* tetragonal ordered Cd0.6Hg0.4S0.6Te0.4 (space group I-4m2), +2.4% strain applied along the [001] axis: hybrid DFT (HSE06) lattice parameter a 4.333 Å, c-axis lattice parameter 31.39 Å, crystal density 6.142 g/cm3, mean NN distance 2.637 Å, minimum first-shell distance around Te 2.803 Å, largest Te–ligand distance in the first coordination shell 2.808 Å
* triclinic ordered CsSbTe0.5Se1.5 (space group P1): HLE17 (remark: doubtful) hole conductivity effective mass (directional harmonic mean) 3.645 m_e
* monoclinic AgCdSbS4 (space group C2), C2-ordered: EV93 (remark: doubtful) electron effective mass 6.93 m_e
* tetragonal ditantalum silicide (Ta2Si) (space group I4/mcm), -0.8% strain applied along the [100] axis: HISS calculated E_gap 0.0 eV; vs experiment: unstrained Ta2Si (I4/mcm): band gap = 0 eV (metallic, no gap)
* LuOI (space group P4/nmm): r2SCAN+D3(BJ) volume per atom 23 Å^3/atom; vs experiment: volume = 22.80 Å³/atom (293 K, diffraction)
* trigonal NbGeC2 (space group P3m1): SevenNet-l3i5 (machine-learned potential) G_VRH 67.15 GPa, E_Hill 178.9 GPa, C11 282.8 GPa, C12 118.1 GPa, C13 122.3 GPa, C33 307.3 GPa
* hexagonal Bi2Ge3O9 (space group P63/m), +1.5% (0001) biaxial strain, out-of-plane dimension fixed: M06-SX calculated E_gap 4.9 eV
* tetragonal lanthanum iron oxide (LaFeO3) (space group P4/mbm): HISS magnetic moment 1.0 μB per atom; vs experiment: LaFeO3 (orthorhombic perovskite, Pnma): saturation moment per atom = 0.0088 μB (single crystal, in a saturating field, weak ferromagnetic moment of canted antiferromagnet)